{"compound": "ordered In0.625Al0.375P", "space_group": "R3m, no. 160", "system": "neutral In vacancy (VIn) (site 5 of 5), supercell size: 48 atoms", "method": "PBE+D3(BJ)", "remark": "doubtful: the moment doesn't fit the electron count, so bands are partly filled on this k-mesh", "net spin magnetization integrated over the cell [μ_B]": 1.192, "highest spin magnetic moment among all atomic sites [μ_B]": 0.281}
{"compound": "CuPt-ordered InAs0.5Sb0.5 (11-20) surface", "space_group": "R3m, no. 160", "system": "4.4 Å thin film", "method": "LDA", "surface formation energy [J/m2]": 0.5}
{"compound": "L12 GaFe3 (111) surface", "system": "6.2 Å thin film", "method": "PET-OMat-S (machine-learned potential)", "surface formation energy [J/m2]": 1.8}
{"compound": "MgZn2Te3", "space_group": "Cm", "method": "rev-vdW-DF2", "calculated largest gap near EF [eV]": 1.178, "calculated energy separation between the highest filled and lowest empty states [eV]": 1.178}
{"compound": "PtNiGeSi", "space_group": "Pmn21", "method": "PET-OMat-S (machine-learned potential)", "E_form [eV per atom]": -0.5}
{"compound": "Al2RhRu (110) surface", "space_group": "P4/mmm, no. 123", "system": "10.5 Å thin film", "method": "GGA-PBEsol", "surface formation energy [J/m2]": 2.5}
{"compound": "ZrPt2Se3Te3", "space_group": "Cm", "method": "r2SCAN+D3(BJ)", "lattice parameter along the a axis [Å]": 19.47, "lattice constant b [Å]": 3.863, "c-axis lattice parameter [Å]": 6.039, "density ρ [g/cm3]": 8.057, "⟨dNN⟩ [Å]": 2.594, "cell angle beta (conventional cell) [°]": 91.92}
{"compound": "ordered Cd0.5Zn0.5S (11-20) surface", "space_group": "R3m, no. 160", "system": "8.0 Å thin film", "method": "WC", "surface formation energy [J/m2]": 0.5}
{"compound": "Al2Zn", "space_group": "P-3m1, no. 164", "system": "neutral C interstitial defect (C_i), supercell size: 24 atoms", "method": "LDA", "DOS near EF (about ±0.4 eV) [states/eV per atom]": 0.310}
{"compound": "HfGeN2O", "space_group": "Cc, no. 9", "method": "GGA-PBE", "Debye temperature derived from elastic moduli [K]": 310.7}
{"compound": "hcp Co", "space_group": "P6_3/mmc, no. 194", "method": "EAM (force field)", "volume [Å^3/atom]": 11, "observed": "volume = 11.07 Å³/atom (diffraction)"}
{"compound": "Zr2HfSSe5", "space_group": "Cm, no. 8", "method": "PET-OMAD-S+D3(BJ) (machine-learned potential)", "Hill shear modulus [GPa]": 32.23, "VRH Young's modulus [GPa]": 77.76, "ω_max(Γ) of the simulation cell [cm⁻¹]": 299.0, "mixing energy relative to Hf3SSe5 and Zr3SSe5 in the Cm structure [meV/atom]": -0.898, "Poisson's ratio (Hill)": 0.206}
{"compound": "PbSiGe2 (11-20) surface", "space_group": "P3m1, no. 156", "system": "8.3 Å thin film", "method": "GGA-PBEsol", "calculated minimum direct band gap [eV]": 0.560}
{"compound": "zinc-blende AlP", "space_group": "F-43m, no. 216", "method": "PBE+D3", "remark": "doubtful: it includes the strain energy of another functional's geometry", "E_form [eV per atom]": -0.7, "observed": "formation enthalpy = -166.5 kJ/mol (single crystal, 298 K)"}
{"compound": "Al2Zr3Hf3N2", "space_group": "Amm2, no. 38", "system": "neutral antisite Hf on the Zr sublattice (HfZr) (14-fold site), 30-atom simulation cell, with respect to the elemental phases", "method": "MACE-MPA-0 (machine-learned potential)", "ΔEf [eV]": 0.0}
{"compound": "MgCaH4", "space_group": "P2_1/m, no. 11", "system": "neutral Ca vacancy (VCa), supercell size: 24 atoms", "method": "PBE0@PBE", "calculated largest gap near EF [eV]": 4.024, "calculated energy separation between the highest filled and lowest empty states [eV]": 4.024}
{"compound": "SnHgCO (11-20) surface", "space_group": "R3m, no. 160", "system": "14.5 Å thin film", "method": "WC", "electron affinity χ [eV]": 4.8}
{"compound": "GaAlAs2", "space_group": "R3m", "method": "GGA-PBE", "calculated largest gap near EF [eV]": 0.746, "calculated energy separation between the highest filled and lowest empty states [eV]": 0.746}
{"compound": "BiSbS3", "space_group": "C2/m, no. 12", "system": "two-dimensional (2D) nanosheet, layer number N = 1", "method": "HSEsol", "electron affinity χ [eV]": 4.8}
{"compound": "Bi2O2Se (101) surface", "space_group": "I4/mmm, no. 139", "system": "11.1 Å thin film", "method": "GGA-PBE", "calculated bandgap [eV]": 1.4}
{"compound": "Ga2AlAs3", "space_group": "Imm2", "system": "(100) surface, 8.0 Å film", "method": "HSE06@PBE", "electron affinity χ [eV]": 3.7}
{"compound": "Hg2PtPd3Te6", "space_group": "C2/m, no. 12", "method": "PET-OMat-S (machine-learned potential)", "B0 [GPa]": 48}
{"compound": "LaCu2Sn2", "space_group": "P4/nmm", "system": "(100) surface, 4.5 Å film", "method": "GGA-PBEsol", "⟨dNN⟩ [Å]": 2.678, "distance between the top and bottom atomic planes of the slab [Å]": 3.074, "minimum interatomic distance [Å]": 2.606}
{"compound": "Ag", "space_group": "Fm-3m", "method": "GGA-PBE", "DOS near EF (about ±0.4 eV) [states/eV per atom]": 0.291, "Hill shear modulus [GPa]": 28.07, "VRH Young's modulus [GPa]": 76.43, "elastic tensor component C11 [GPa]": 112.3, "elastic tensor component C12 [GPa]": 81.75, "elastic tensor component C44 [GPa]": 42.18, "observed": "shear modulus = 28.6 GPa, Young's modulus = 75.8 GPa (298 K), C11 = 124 GPa (single crystal, 300 K), C12 = 90 GPa (fcc, single crystal), C44 = 45.3 GPa (single crystal, 298 K)"}
{"compound": "WAg", "space_group": "Pm-3m, no. 221", "method": "vdW-DF-cx", "calculated bandgap [eV]": 0.0}
{"compound": "C", "space_group": "Fd-3m, no. 227", "method": "r2SCAN+D4", "calculated bandgap [eV]": 4.3, "observed": "band gap = 5.5 eV (diamond, 298 K)"}
{"compound": "TaMoS4", "space_group": "P-6m2", "system": "neutral Ta-on-Mo antisite, 24-atom cell", "method": "PBE+D3(BJ)", "average outward movement of the atoms coordinating the defect site [Å]": 0.027, "maximum host-atom displacement [Å]": 0.028}
{"compound": "ScHF2", "space_group": "P4/mmm, no. 123", "system": "neutral Cu interstitial defect (Cu_i), supercell size: 32 atoms", "method": "GGA-PBE", "net spin magnetization integrated over the cell [μ_B]": 0.950, "highest spin magnetic moment among all atomic sites [μ_B]": 0.090}
{"compound": "Sc3In4GaBAl3N12", "space_group": "P3, no. 143", "method": "PET-OMat-S (machine-learned potential)", "Hill shear modulus [GPa]": 67.89, "VRH Young's modulus [GPa]": 177.0, "ω_max(Γ) of the simulation cell [cm⁻¹]": 743.6, "mixing energy relative to Sc3Ga5BAl3N12 and Sc3In5BAl3N12 in the P31m structure [meV/atom]": -4.387, "Poisson's ratio (Hill)": 0.303, "polycrystalline longitudinal elastic wave velocity vl [km s⁻¹]": 6.960}
{"compound": "MoW2Ge2Si4", "space_group": "Cm, no. 8", "system": "substitutional Al impurity at the Si site (AlSi) (next to 2 Ge, 3 Mo, 3 Si and 2 W), 1 of 12 replaced", "method": "r²SCAN", "DOS near EF (about ±0.4 eV) [states/eV per atom]": 0.170}
{"compound": "Mo2WNbS8", "space_group": "P1, no. 1", "system": "substitutional As impurity at the S site (AsS) (site 5 of 8), 1 of 24 replaced", "method": "GGA-PBEsol", "remark": "doubtful: it includes the strain energy of another functional's geometry", "substitution energy E_sub [eV]": 2.0}
{"compound": "gamma-CuTi (001) surface", "space_group": "P4/nmm, no. 129", "system": "17.5 Å thin film", "method": "r²SCAN", "vacuum work function [eV]": 4.2}